Computed values

At the LAK level, Ge4 Pb3 Si4 Sn1 (P1) shows a density of states within about 0.4 eV of the Fermi level of 0.066 states/eV per atom.
Measurements on unstrained TaS2 (P63/mmc) find a volume of 19.18 Å³/atom (diffraction). At the rev-vdW-DF2 level, 2H-TaS2 (P63/mmc) (+1.5% uniaxial strain along [1-100]) shows a volume of 19.3 Å³ per atom.
According to PET-OMat-S (machine-learned potential), Hf1 N2 Nb1 (Pmmn) (remark: without LO-TO splitting) has a top optical phonon of 561 cm⁻¹.
At the MEAM (force field) level, C1 Si7 (P$\bar{4}$m2) (ε$_{biax}$ = +0.5% in the (001) plane) shows a volume of 17.7 Å³ per atom.
According to r2SCAN, Ag1 Cu8 (I4/mmm) (ε$_{biax}$ = +2.4% in the (001) plane) has a lattice constant a of 2.708 Å, a lattice constant c of 29.99 Å, a density of 9.308 g/cm³, a mean distance to the nearest neighbour of 2.512 Å, a shortest distance from Ag to its first shell of neighbours of 2.708 Å and a longest distance from Ag to its first shell of neighbours of 2.724 Å.
At the r2SCAN level, Ni2 Pb1 Sc1 (Fm$\bar{3}$m) shows a volume of 15.7 Å³ per atom.
According to PET-MAD-S 1.6 (machine-learned potential), Al1 Ca1 N3 Si1 (P2$_1$) (remark: without LO-TO splitting) has a top optical phonon of 902 cm⁻¹.
According to PBEsol, Hf1 Lu2 O5 (Cmcm) has a volume of 14.7 Å³ per atom.
According to r2SCAN, In4 N2 P1 Sb1 (P3m1) (ε$_{biax}$ = -1% in the (0001) plane) has a lowest optical phonon at the zone centre (negative if imaginary) of 26.05 cm⁻¹.
As measured, B1 P1 (cubic, F-43m) has a density of 2.9 g/cm³ (298 K). According to r2SCAN, B1 P1 (Fm$\bar{3}$m) has a density of 3.442 g/cm³, a mean distance to the nearest neighbour of 2.160 Å, a lattice constant a of 4.320 Å and a mean distance from the B site to its 6 nearest neighbours of 2.160 Å.
At the r2SCAN level, CsK2BiF6 (R3) (at 3 GPa) (remark: without LO-TO splitting) shows a top optical phonon of 442 cm⁻¹.
At the PET-OMat-S (machine-learned potential) level, Au1 In1 Sb2 (P$\bar{4}$m2) (remark: doubtful: it relaxed to a cell whose proportions differ from the given one's by over 8%) shows a lowest optical phonon at the zone centre (negative if imaginary) of 17.23 cm⁻¹.
According to BEEF-vdW, As2 F2 O6 Se1 (P$\bar{3}$) has a calculated band gap of 2.46 eV.
According to r2SCAN, Cu3 Mg3 S4 Te2 (P3m1) (at a pressure of 1 GPa) (remark: without LO-TO splitting) has a top optical phonon of 408 cm⁻¹.
As measured, unstrained Cd1 Se1 (P63mc) has a band gap of 1.7 eV (bulk). According to DD-RSH-CAM, Cd1 Se1 (R3m) (in the CdS lattice) has a calculated band gap of 2.31 eV.
At the HSE06+D3(BJ) level, Bi2 Ca1 S4 (R$\bar{3}$m) shows a volume of 24.1 Å³ per atom.
At the BEEF-vdW level, FeIr7 (Fm-3m) (remark: not the ground state; without LO-TO splitting) shows a top optical phonon of 200 cm⁻¹.
According to LDA, Ca4 Cs2 K1 Rb1 Sb4 (I4mm) (uniaxially strained by -1.5% along [100]) has an energy relative to the unstrained cell of 0.940 meV/atom and a uniaxial stress, positive in tension of -0.519 GPa.
At the LDA (VWN) level, TiNb3W2Al2 (I4mm) (remark: doubtful: it includes the strain energy of another functional's geometry) shows an energy of mixing from Ti2WAl and Nb2WAl in the P4/mmm structure of -20.54 meV/atom.
At the r2SCAN level, Ag2CdSe4 (I41/a) (remark: doubtful: the cell's symmetry or starting geometry may have kept it from a lower structure; without LO-TO splitting) shows a top optical phonon of 241 cm⁻¹.
According to ωB97X, SrAl2Te4 (I422) (-1.5% biaxial strain in the (001) plane) has a calculated band gap of 6.35 eV.
According to HSE06+D3(BJ), SrMnAs (P4/nmm) (remark: not the ground state; doubtful: it relaxed to a cell whose proportions differ from the given one's by over 8%) has a density of states within about 0.2 eV of the Fermi level of 0.250 states/eV per atom, a spin polarisation near the Fermi level of -94.94 %, a shear modulus (Hill average) of 38.64 GPa, a Young's modulus (Hill average) of 91.27 GPa, an elastic constant C11 of 115.0 GPa and an elastic constant C12 of 32.45 GPa.
At the PBEsol level, Cd2 Mg1 Se2 Te1 (Cm) shows a volume of 29.4 Å³ per atom.
According to r2SCAN, Ag1 B1 Te2 (I$\bar{4}$2d) has a mean electron mass of 0.40 electron masses.